Computed values

1. LiSeAsS [Cm], -0.5% (100) biaxial strain: DFT (PBEsol) mean electron effective mass 0.09 electron masses
2. NbS2, sheet, +1% uniaxial strain in its plane, at right angles to a shortest lattice vector: GFN1-xTB (tight binding) density of states within about 0.2 eV of the Fermi level 1.189 states/eV per atom, energy relative to the unstrained cell 0.511 meV/atom, uniaxial stress, positive in tension 0.395 N/m
3. SrAg2SnS3Se [P1]: PET-OMat-S (machine-learned potential) shear modulus (Hill average) 10.25 GPa, Young's modulus (Hill average) 27.53 GPa, Poisson's ratio (Hill average) 0.343, longitudinal speed of sound in a polycrystal 2.981 km/s, transverse speed of sound in a polycrystal 1.456 km/s, elastic Debye temperature 165.1 K
4. In2Al3AsSb4 [Cm]: TPSSh theoretical band gap 1.2 eV
5. Cs2US4 [I4/mmm]: hybrid DFT (HSE06) mean electron effective mass 1.09 electron masses
6. Cr3Ir [Pm-3n]: MACE-MPA-0 (machine-learned potential) volume 13 Å³ per atom [experiment: volume 12.71 Å³/atom (diffraction)]
7. Ba3Sc2HfO9 [P-3m1], -0.5% (0001) biaxial strain: DFT (PBEsol) density of states within about 0.4 eV of the Fermi level 0.792 states/eV per atom, energy relative to the unstrained cell 0.617 meV/atom, mean in-plane stress, positive in tension -1.155 GPa
8. VRe8 [I4/mmm]: DFT (PBEsol) volume 14 Å³ per atom
9. GeGa4Se7 [P-3m1]: TASK density of states within about 0.4 eV of the Fermi level 0.119 states/eV per atom
10. FeCoPtNi [Pmmm]: DFT (PBEsol) net magnetic moment 1.4 μB per atom [experiment: Fe0.25Co0.25Ni0.25Pt0.25 (alloy, Fm-3m): saturation moment per atom 1.464 μB (magnetization isotherm at 50 K)]
11. MoGa2 [P6222]: DFT (PBEsol) volume 17 Å³ per atom
12. HgIn4As4S [R3m]: PET-OMAD-S (machine-learned potential) elastic constant C44 20.50 GPa, Poisson's ratio (Hill average) 0.310, longitudinal speed of sound in a polycrystal 3.784 km/s, transverse speed of sound in a polycrystal 1.984 km/s, elastic Debye temperature 218.2 K
13. Ti2TaMoCu2 [P4mm]: DFT (r2SCAN) volume 15 Å³ per atom
14. Sn4Zn4Te3Se5 [Cmm2], ordered Cmm2 structure with 58% unlike-atom pairs: r2SCAN+rVV10 lattice constant a 8.622 Å, lattice constant b 8.696 Å, lattice constant c 12.08 Å, density 5.551 g/cm³, mean distance to the nearest neighbour 2.684 Å
15. Ni3Se4 [Fd-3m], +1.5% (001) biaxial strain: DFT (PBEsol) density of states within about 0.4 eV of the Fermi level 0.638 states/eV per atom, energy relative to the unstrained cell 3.842 meV/atom, mean in-plane stress, positive in tension 2.259 GPa
16. C2N2S3 [Pnma], on the lattice of C2N2Se3: GW (G0W0 from r2SCAN) theoretical smallest direct gap 5.310 eV
17. Ti5Ru3 [P4/mmm], +0.8% (100) biaxial strain: DFT (PBEsol) volume 15 Å³ per atom
18. Y5Ga3N8 [C222], on the lattice of Sc5Ga3N8: DFT-LDA mean electron effective mass 0.30 electron masses
19. YbNi2As2 [I4/mmm]: DFT (PBEsol) volume 16 Å³ per atom
20. cubic TiS2 [Fd-3m]: DFT (PBEsol) volume 19 Å³ per atom [experiment: TiS2 (C2/m): volume 39.12 Å³/atom (diffraction)]
21. Mg2CdZn2Se5 [I-4m2]: DFT (r2SCAN) formation energy -1.1 eV per atom
22. Cu2Cr3NbS8 [R-3m]: DFT (PBEsol) elastic constant C13 64.67 GPa, elastic constant C33 128.6 GPa, elastic constant C44 36.90 GPa, largest spin moment on one atom 2.475 μB, Poisson's ratio (Hill average) 0.321, longitudinal speed of sound in a polycrystal 5.771 km/s
23. Cu4ReTe3Se [Cm]: AM05 density of states within about 0.2 eV of the Fermi level 0.822 states/eV per atom
24. Co2Pt5Pd3Si5 [R3m]: PET-OMat-S (machine-learned potential) elastic constant C11 144.8 GPa, elastic constant C12 131.9 GPa, elastic constant C13 144.4 GPa, elastic constant C33 197.2 GPa, elastic constant C44 69.65 GPa